{"compound": "hexagonal AmI3", "space_group": "P63/m, hexagonal", "method": "HSE", "remark": "doubtful", "calculated band gap Eg [eV]": 0.6}
{"compound": "rhombohedral ordered Sn0.2Ge0.8Se0.8Te0.2", "space_group": "R3m, rhombohedral", "method": "HSE", "calculated band gap Eg [eV]": 0.4}
{"compound": "monoclinic Ni3In2Te2", "space_group": "C2/m, monoclinic", "system": "(100) plane strained biaxially by +1%", "method": "TM", "calculated band gap Eg [eV]": 0.0}
{"compound": "rhombohedral BaNiTe2O8", "space_group": "R-3, rhombohedral", "method": "HSE", "calculated band gap Eg [eV]": 3.0}
{"compound": "tetragonal ordered Na0.5Li0.5BaNb2O6", "space_group": "I4/mmm, tetragonal", "system": "at 3 GPa", "method": "PBEsol+DMFT", "calculated band gap Eg [eV]": 0.0}
{"compound": "tetragonal NbAs", "space_group": "I41md, tetragonal", "system": "+3.38% [001]/[110] shear strain", "measured": "unstrained NbAs (I41md): band gap 0 eV (metallic, no gap)", "method": "r2SCAN-L", "calculated band gap Eg [eV]": 0.0}
{"compound": "C10H4N2S2", "space_group": "P-1", "system": "+1% biaxial strain in the (010) plane, other dimensions held", "method": "HSE06+D3", "calculated band gap Eg [eV]": 2.7}
{"compound": "rhombohedral MgSc2Te4", "space_group": "R-3m, rhombohedral", "method": "optB88-vdW", "calculated band gap Eg [eV]": 1.0}
{"compound": "hexagonal YPd2Al", "space_group": "P63/mmc, hexagonal", "system": "(0001) plane strained biaxially by -1%", "method": "HSE", "calculated band gap Eg [eV]": 0.0}
{"compound": "rhombohedral Ba3Te2O9", "space_group": "R-3m, rhombohedral", "method": "evGW@r2SCAN", "calculated band gap Eg [eV]": 2.3}
{"compound": "cubic TiTaWCo", "space_group": "F-43m, cubic", "method": "r²SCAN", "calculated band gap Eg [eV]": 0.0}
{"compound": "NiMo7", "space_group": "P4/mmm", "method": "WC", "calculated band gap Eg [eV]": 0.0}
{"compound": "tetragonal Lu2ScO2", "space_group": "I4/mmm, tetragonal", "method": "HSE", "calculated band gap Eg [eV]": 0.0}
{"compound": "SrRu2Sn2", "space_group": "I4/mmm", "method": "PBEsol+DMFT", "calculated band gap Eg [eV]": 0.0}
{"compound": "cubic perovskite SrNbO3", "space_group": "Pm-3m", "system": "+1% biaxial strain in the (001) plane", "method": "GGA-PBEsol", "calculated band gap Eg [eV]": 0.0}
{"compound": "tetragonal CuAgB2Se4", "space_group": "I-4, tetragonal", "method": "ωB97X", "calculated band gap Eg [eV]": 7.0}